Computed values

Q: What does DFT-r2SCAN give for CsCl-type RuAl?
A: The volume is 13.3 Å³/atom.
Measurements on RuAl (Pm-3m) find a volume of 13.39 Å³/atom (diffraction).

Task: estimate the CHGNet 0.3.0 (machine-learned potential) result for body-centered cubic Ta (biaxially strained by +0.5% in the (001) plane).
Answer: volume 18.4 Å³/atom
Experimentally, unstrained Ta (Im-3m) has a volume of 18.01 Å³/atom (diffraction).

Task: estimate the PET-MAD-S 1.6 (machine-learned potential) result for InAuPtSn (P3m1, #156).
Answer: volume 21.5 Å³/atom

Q: What does DFT-PBE give for TiMo (Pm-3m)?
A: The volume is 15.9 Å³/atom.

Q: What does DFT-PBEsol give for Be (P6<sub>3</sub>/mmc, #194)?
A: The volume is 7.9 Å³/atom.
In the lab, Be (P63/mmc) shows a volume of 8.11 Å³/atom (diffraction).

Q: What does DFT (LDA) give for defect chalcopyrite ZnGa2Se4 (I-4)?
A: The volume is 22.8 Å³/atom.

Q: What does DFT (LDA) give for Mg<sub>2</sub>Si (Fm-3m, #225)?
A: The volume is 20.4 Å³/atom.
Experiment gives it a volume of 21.34 Å³/atom (diffraction).

Task: estimate the DFT-r2SCAN result for WNb3 (P4/mmm).
Answer: volume 17.4 Å³/atom

Task: estimate the DFT-PBE result for rock-salt SrSe (Fm-3m, #225) ([001] axis strained uniaxially by +1.5%).
Answer: volume 31.8 Å³/atom
In experiments on unstrained SrSe (Fm-3m), the volume is 30.23 Å³/atom (diffraction).

Q: What does DFT-r2SCAN give for Y<sub>2</sub>Si (R-3m, #166)?
A: The volume is 30.2 Å³/atom.

Q: What does DFT-PBEsol give for CsCl-type NiAl?
A: The volume is 11.7 Å³/atom.
Experiment gives NiAl (Pm-3m) a volume of 11.96 Å³/atom (diffraction).

Task: estimate the DFT-PBE result for Ir<sub>2</sub>RhAg (P3m1, #156).
Answer: volume 15.1 Å³/atom

Task: estimate the DFT-PBEsol result for sphalerite (ZnS) ([001] axis strained uniaxially by +3%).
Answer: volume 19.4 Å³/atom
Experiment gives unstrained ZnS (F-43m) a volume of 19.09 Å³/atom (diffraction).

Task: estimate the DFT (LDA) result for HfZr<sub>2</sub>C<sub>3</sub> (I4/mmm, #139).
Answer: volume 12.4 Å³/atom

Q: What does DFT-PBEsol give for TiSb<sub>2</sub> (I4/mcm, #140) (biaxially strained by +1% in the (001) plane)?
A: The volume is 21.2 Å³/atom.
In the lab, unstrained TiSb2 (I4/mcm) shows a volume of 21.51 Å³/atom (293 K, diffraction).

Q: What does DFT-PBEsol give for TaNbMo<sub>2</sub> (P2/m, #10)?
A: The volume is 16.3 Å³/atom.